Computed values

Hf5C4O in C2/m / DFT-r2SCAN / shear modulus 184 GPa / Young's modulus 440 GPa
Tm2TeO6 in P4_2/mnm / DFT-r2SCAN / shear modulus 84 GPa / Young's modulus 218 GPa
Y3RuGe2 in Pnma / DFT-r2SCAN / shear modulus 40 GPa / Young's modulus 103 GPa
A-site-ordered perovskite DyCu3Mn4O12 / DFT-r2SCAN / shear modulus 115 GPa / Young's modulus 297 GPa
RbMg4As2P in P4/mmm / r²SCAN+rVV10 / shear modulus 20 GPa / Young's modulus 50 GPa
LaIrAs in I4_1md / DFT-PBEsol / shear modulus 35 GPa / Young's modulus 97 GPa
SrMg2Au in Cmcm / DFT-r2SCAN / shear modulus 21 GPa / Young's modulus 53 GPa
Ti3NbIr2 in P4mm / DFT-r2SCAN / shear modulus 89 GPa / Young's modulus 234 GPa
InAl7As8 in F-43m / r²SCAN+rVV10 / shear modulus 42 GPa / Young's modulus 106 GPa
MnPt8 in I4/mmm / DFT-r2SCAN / shear modulus 84 GPa / Young's modulus 227 GPa
Tl2P2S6 in Immm / r²SCAN+rVV10 / shear modulus 12 GPa / Young's modulus 31 GPa
TaTc in Pm-3m / DFT-r2SCAN / shear modulus 142 GPa / Young's modulus 364 GPa
AgZnGaSe3 in Cm / r²SCAN+rVV10 / shear modulus 21 GPa / Young's modulus 57 GPa
CaMnGeO4 in Pnma / r²SCAN+U / shear modulus 46 GPa / Young's modulus 120 GPa
OsAl in Pm-3m / DFT-PBEsol / shear modulus 129 GPa / Young's modulus 332 GPa
Cs2S3 in Cmc2_1 / r²SCAN+rVV10 / shear modulus 7 GPa / Young's modulus 19 GPa
η2-CuAl in C2/m / DFT-r2SCAN / shear modulus 79 GPa / Young's modulus 196 GPa; vs measured: Young's modulus 155 GPa
Zr10Pb3Sn3 in P-62m / DFT-r2SCAN / shear modulus 52.2 GPa / Young's modulus 135 GPa
P4S3 in Pnma / r²SCAN+D4 / shear modulus 5 GPa / Young's modulus 12 GPa
Zn5Te4Se in P3m1 / DFT-r2SCAN / shear modulus 25 GPa / Young's modulus 65 GPa
CaZnSn in P6_3mc / DFT-r2SCAN / shear modulus 41 GPa / Young's modulus 98 GPa
Zr2Co2Zn in Immm / DFT-r2SCAN / shear modulus 49 GPa / Young's modulus 131 GPa
Mg2Zr5O12 in P-1 / r²SCAN+rVV10 / shear modulus 78 GPa / Young's modulus 204 GPa
Ti4TaOs in P3m1 / DFT-r2SCAN / shear modulus 69 GPa / Young's modulus 181 GPa